formula  symmetry  case  lab value  theory  remark  result
Cu2Ti2ScSi3  Cmcm, No. 63  -  -  GGA-PBE  -  volume per atom 14.9 A^3/atom
WO2Cl2 (tungsten dichloride dioxide)  Pmc2_1, No. 26  -  WO2Cl2 (Cc): band gap = 2.8 eV (UV-vis diffuse reflectance)  HSE  -  calculated bandgap energy 3.26 eV
YEuClF4  P4/nmm, No. 129  -  -  r²SCAN  -  theoretical density 4.78 g/cm^3; E_hull (compound itself excluded from the hull) 58 meV/atom; cohesive energy per atom 5.59 eV per atom
BaGa2GeSe6 (BGGSe)  P1, No. 1  -  -  HSEsol  -  enthalpy of formation -0.97 eV per atom
Cu2Co7O9  C2/m  -  -  r2SCAN+U  -  theoretical density 6.45 g/cm^3; E_hull (compound itself excluded from the hull) 43 meV/atom
NaSbTeSe  P2_12_12_1, No. 19  gap: HSE06, wavelength: 589, thickness: 500  -  r2SCAN with spin-orbit coupling, by independent particles and with the shift to HSE06's gap, where absorption reaches 1 per μm  -  threshold energy hν for an absorption coefficient of 1 per μm including the spin-orbit interaction 0.79 eV
Mg3Zn3N4  I213  -  -  DD-RSH-CAM with spin-orbit coupling  -  calculated difference between the lowest direct and fundamental band gaps (E_dir − Eg) in DD-RSH-CAM 0.00 eV
Al3ZnSc2  P6_3/mmc, No. 194  -  -  r²SCAN  -  enthalpy of formation -0.49 eV per atom
InBr (indium(I) bromide)  Cmcm, No. 63  -  formation enthalpy = -173.6 kJ/mol (298 K)  HSEsol  -  enthalpy of formation -0.69 eV per atom
Hg2Tl3F7  I4/mmm, No. 139  -  -  HSE  -  calculated bandgap energy 3.58 eV
Rh4LaLiB4  F222, No. 22  -  -  GGA-PBE  -  enthalpy of formation -0.54 eV per atom
Ca2NI  P6_3/mmc, No. 194  -  -  r2SCAN+rVV10  -  enthalpy of formation -1.43 eV per atom
Au3TaS4  R3  -  -  r2SCAN+rVV10  -  theoretical density 8.20 g/cm^3; E_hull (compound itself excluded from the hull) 140 meV/atom; cohesive energy per atom 4.37 eV per atom
Na8Pd9Pb3  R-3m  -  -  r²SCAN  -  theoretical density 7.29 g/cm^3; cohesive energy per atom 2.96 eV per atom; electronic DOS g(EF) 0.32 per eV per atom
Sr2BN2Br  R-3m, No. 166  -  -  r²SCAN  -  enthalpy of formation -1.61 eV per atom
GaHfNi2  Fm-3m, No. 225  -  -  GGA-PBE  -  theoretical density 10.76 g/cm^3; E_hull (compound itself excluded from the hull) 14 meV/atom; cohesive energy per atom 5.18 eV per atom; electronic DOS g(EF) 0.73 per eV per atom
Ga2Au2Sr  Pmmn, No. 59  -  -  r²SCAN  -  volume per atom 21.7 A^3/atom
TaBa2AgO6  Fm-3m, No. 225  -  -  r²SCAN  -  theoretical density 7.70 g/cm^3; E_hull (compound itself excluded from the hull) 58 meV/atom; cohesive energy per atom 5.65 eV per atom
Ba2P2TeS5  P-1, No. 2  -  -  r2SCAN+rVV10  the crystal is unstable  ΔE_rxn for S(s) loss 0.19 eV per S atom
Rh3La4As2Te2  Imm2, No. 44  -  -  GGA-PBE  -  enthalpy of formation -1.26 eV per atom
CoNiO3  R3, No. 146  -  -  HSE  -  enthalpy of formation -1.13 eV per atom
CsKNaSb  F-43m  -  -  HSEsol  -  volume per atom 35.0 A^3/atom
TmNaTe2  R-3m, No. 166  -  -  r²SCAN  -  enthalpy of formation -1.55 eV per atom
Ga9Pt2Y3  Immm, No. 71  -  -  r²SCAN  -  enthalpy of formation -0.76 eV per atom